First-principles data

crystal & symmetry & system & theory & remark & result & lab value \\
\hline
arsenic (As) & - & isolated sheet, +3% uniaxial strain in its plane, at right angles to a shortest lattice vector & revTPSS & - & E$_{vac}$ − E$_{VBM}$ 4.59 eV & - \\
alpha-tungsten trioxide & #129 & -0.75% biaxial strain in the (001) plane & GGA-PBEsol & doubtful & CBM effective mass 0.24 m_0 & unstrained WO3 (P21/c): electron mass = 0.9 m_e (298 K, approximate value) \\
Ba$_{2}$TiSnO$_{6}$ & #225 & at 2 GPa & optB88-vdW & - & volume per atom 13.7 Å^3/atom & - \\
titanium dioxide (TiO$_{2}$) & #62 & +0.75% shear strain between [100] and [010] & GGA-PBEsol & doubtful & CBM effective mass 2.12 m_0 & unstrained TiO2 (anatase, I41/amd): electron mass = 1 m_e (approximate) \\
YInGa$_{2}$N$_{4}$ & #10 & - & mBJ & - & computed energy gap 1.44 eV & - \\
2H-WSe2 & P63/mmc & -4.5% uniaxial strain along [0001], other dimensions held & MS2 & - & computed minimum direct energy gap 1.521 eV & unstrained WSe2 (P63/mmc): smallest direct gap = 1.62 eV (300 K, piezoreflectance) \\
Li$_{2}$O$_{3}$ & #224 & on the lattice of Ag2O3 & r²SCAN & - & nearest-neighbor distance averaged over all atoms 2.175 angstrom; average of the 6 shortest interatomic distances from the Li site 2.175 angstrom & - \\
vanadium monoboride (VB) & #225 & -2.25% uniaxial strain along [110], other dimensions held & PET-OMat-S (machine-learned potential) & - & E$_{strain}$ 6.409 meV/atom; longitudinal stress in uniaxial tension (+) or compression (−) -9.654 GPa & - \\